Calculated properties

Q: What does DFT (PBE) give for Zn2ZrHf [Cmm2, orthorhombic]?
A: The cell parameter a is 4.351 Å, the b is 4.355 Å, the c-axis lattice parameter is 7.878 Å, the crystallographic density D_x is 8.908 g/cm^3, the average nearest-neighbor distance is 2.818 Å and the mean bond length at the Hf site for 12-fold coordination is 3.065 Å.

As measured, AlCsO2 (Fd-3m) has a = 8.098 Å (diffraction).
Q: What does DFT (PBE) give for AlCsO2 [Fd-3m, cubic]?
A: The cell parameter a is 8.207 Å, the crystallographic density D_x is 4.611 g/cm^3, the average nearest-neighbor distance is 2.183 Å and the mean bond length at the O site for 2-fold coordination is 1.777 Å.

Task: estimate the DFT (PBE) result for a substitutional fluorine impurity at the oxygen site (next to 3 Mn) in Mn3Cd2O8 [P63mc, hexagonal] (on 1 of 16 sublattice sites).
Answer: cell parameter a 6.050 Å, c-axis lattice parameter 10.14 Å, doped-site bond distance d_avg, averaged over the 3 nearest neighbours 2.139 Å and atomic volume change ΔΩ/Ω_0 1.375 %

Q: What does DFT (PBEsol) give for Sn3GeO8 [Immm]?
A: The cell parameter a is 6.258 Å, the b is 6.618 Å and the c-axis lattice parameter is 6.639 Å.

Task: estimate the DFT (PBEsol) result for GaAlSb2 [P3m1].
Answer: cell parameter a 4.330 Å and c-axis lattice parameter 7.129 Å

Task: estimate the DFT (PBE) result for Cu2InGaSe4 [I-4].
Answer: cell parameter a 5.778 Å and c-axis lattice parameter 11.54 Å

Q: What does DFT (PBE) give for TiHfC2 [R-3m, rhombohedral]?
A: The cell parameter a is 3.188 Å, the c-axis lattice parameter is 15.54 Å, the crystallographic density D_x is 9.124 g/cm^3, the average nearest-neighbor distance is 2.232 Å and the shortest interatomic distance d_min is 2.214 Å.

Task: estimate the PBE+D3(BJ) result for WSeTe [P-6m2].
Answer: cell parameter a 3.379 Å and c-axis lattice parameter 13.25 Å